Simulation summary

formula, symmetry, case, measured, theory, volume per atom [Å3/atom]
rutile O2W, -, -, O2W (P21/c): volume = 11.09 Å³/atom (diffraction), GGA-PBEsol, 11.0
rhombohedral Co3Ni2Si10, R-3m, under uniaxial strain of -1% in the [1-100] direction, -, r²SCAN, 12.6